Calculated properties

GGA-PBEsol gives Na4Mg2SeS3 (Pmm2) a calculated electronic band gap of 2.51 eV.
GGA-PBE predicts that tetragonal AgAuRe2O8 (I-4) (remark: doubtful) has a hole effective mass (harmonic mean over directions) of 2.235 m_0.
GGA-PBE predicts that orthorhombic Hf2TiN3 (Immm) ((001)-plane biaxial strain: -0.8%) has a longest Hf–X distance (X = first-shell neighbor) of 2.255 Å and a relative change in the (001) interplanar spacing of 0.588 %.
GGA-PBEsol gives Nb2CN (R-3m) (+0.5% biaxial strain in the (10-10) plane) a density of electronic states g(E) within roughly 0.2 eV on either side of the Fermi level of 0.317 states/eV per atom, a mean Fermi velocity ⟨vF⟩ of 7.347 10⁵ m/s, an energy relative to the unstrained structure of 0.936 meV atom⁻¹ and a direction-averaged in-plane stress σip (positive for tension) of 2.997 GPa.
PET-MAD-S 1.6+D3(BJ) (machine-learned potential) gives monoclinic HfMoO5 (Pm) an atomic volume of 13.3 Å^3/atom.
SCAN predicts that t-hafnium(IV) oxide ((001)-plane biaxial strain: -1.5%) has an electron effective mass of 0.87 m_0.
BLYP predicts that HfZrCrN3 (P3m1) (remark: doubtful: it includes the strain energy of another functional's geometry) has a ΔEf of -1.44 eV per atom.
GGA-PBEsol predicts that perovskite potassium metatantalate (-3% biaxial (001) strain at constant perpendicular cell length) has an energy relative to the unstrained structure of 42.04 meV atom⁻¹ and a direction-averaged in-plane stress σip (positive for tension) of -19.25 GPa.
HSE06 gives trigonal SnSi4C5 (P3m1) ((0001)-plane biaxial strain: -3.6%) a calculated minimum direct band gap of 2.822 eV.
GGA-PBE gives NaO (P4/mmm) an atomic volume of 11.0 Å^3/atom. Experiment gives NaO (P-62m) a volume of 12.48 Å³/atom (diffraction).
LDA gives Ge2In2O5 (P-3m1) an atomic volume of 13.0 Å^3/atom.
MACE-MPA-0 (machine-learned potential) predicts that tetragonal Pt3Fe (P4/mmm) has a ΔEf of -0.21 eV per atom. As measured, Pt3Fe (Pm-3m) has a formation enthalpy of -82.78 kJ/mol (high-temperature direct synthesis calorimetry).
revPBE predicts that rhombohedral CuInC2O6 (R-3) (remark: doubtful: it includes the strain energy of another functional's geometry) has a ΔEf of -1.16 eV per atom.
GFN1-xTB (tight binding) predicts that CuPt-ordered InGaP2 (R3m) (-0.75% biaxial strain in the (0001) plane) (remark: without LO-TO splitting) has a top zone-centre optical mode of 348 cm⁻¹. Experiment gives unstrained InGaP2 (alloy, F-43m) a highest zone-centre phonon of 372 cm⁻¹ (infrared transmission).
GLLB-SC gives monoclinic Ge3Si3N8 (C2) (+0.5% [100] uniaxial strain) an electron effective mass of 0.33 m_0.
HSE06@PBE predicts that tetragonal SrC2 (I4/mmm) has a calculated electronic band gap of 2.93 eV.
PET-OMAD-S (machine-learned potential) predicts that rhombohedral RuCu (R-3m) has a ΔEf of 0.30 eV per atom.
GGA-PBEsol predicts that Ga2AlP2As (P3m1) (-1% uniaxial strain along [1-100]) has an energy relative to the unstrained structure of 0.853 meV atom⁻¹ and a uniaxial stress σ (positive in tension) of -1.239 GPa.
GGA-PBEsol predicts that tetragonal Hf3ZrO8 (I-42m) (-1% [001] uniaxial strain) has a lattice parameter a of 5.041 Å, a unit-cell parameter c of 10.18 Å, a volumetric mass density of 9.686 g/cm3, a mean nearest-neighbour distance of 2.063 Å, a shortest bond length from O to its first coordination sphere of 2.059 Å and a longest O–X distance (X = first-shell neighbor) of 2.572 Å.
GGA-PBEsol gives hexagonal Zr3Al3C5 (P6_3/mmc) (pressurized to 1.5 GPa) a density of electronic states g(E) within roughly 0.4 eV on either side of the Fermi level of 0.094 states/eV per atom.
GGA-PBEsol gives monoclinic YSc2In3N6 (C2/m) (+1.5% biaxial (010) strain at constant perpendicular cell length) (remark: doubtful) a hole effective mass (harmonic mean over directions) of 0.558 m_0.
GGA-PBEsol gives triclinic ZrW3O8 (P1) (fixed Hf3ZrO8 cell) a mean nearest-neighbour distance of 2.059 Å and a mean distance between the tungsten site and the 7 closest atoms of 2.114 Å.
PW91 gives hexagonal CsLuS2 (P6_3/mmc) a calculated electronic band gap of 2.24 eV.
PW91 predicts that tetragonal silver tetrafluoroaurate (I4/mcm) (fixed NaAuF4 cell) has a calculated minimum direct band gap of 0.943 eV.